Computed values

* SrSn3O4 in P-62c: r2SCAN+D3(BJ)-ATM theoretical smallest direct gap 1.931 eV
* ordered Cd0.8Hg0.2S0.2Se0.8 in R3m, -0.8% biaxial strain in the (0001) plane: SOGGA (remark: doubtful: the gap is so narrow that the bands may be crossed or inverted) theoretical smallest direct gap 0.059 eV
* Mo2CrS2Se4 in P3m1, -3% biaxial strain in the (0001) plane, other dimensions held: HSEsol (remark: not the ground state; doubtful) theoretical smallest direct gap 0.173 eV
* Bi4O7 in P-1, +2% biaxial strain in the (001) plane, other dimensions held: hybrid DFT (HSE06) theoretical smallest direct gap 2.407 eV; vs measured: unstrained Bi4O7 (P-1): band gap 1.89 eV (optical gap quoted from earlier work)
* LiTaO3 in Cmmm: hybrid DFT (HSE06) theoretical smallest direct gap 4.431 eV; vs measured: LiTaO3 (R3c): smallest direct gap 4.9 eV (298 K)
* Cd2CuInSe4 in Cm, +2% biaxial strain in the (010) plane, other dimensions held: hybrid DFT (HSE06) theoretical smallest direct gap 0.576 eV; vs measured: unstrained Cd2CuInSe4 (alloy, F-43m): band gap 1.05 eV
* BaHfN2 in I-42d: RS-DDH theoretical smallest direct gap 3.297 eV; vs measured: BaHfN2 (P4/nmm): smallest direct gap 2.18 eV (298 K, diffuse reflectance)
* ordered Sn0.25Si0.25Ge0.5 in P-4m2, at 1 GPa: hybrid DFT (HSE06) theoretical smallest direct gap 0.806 eV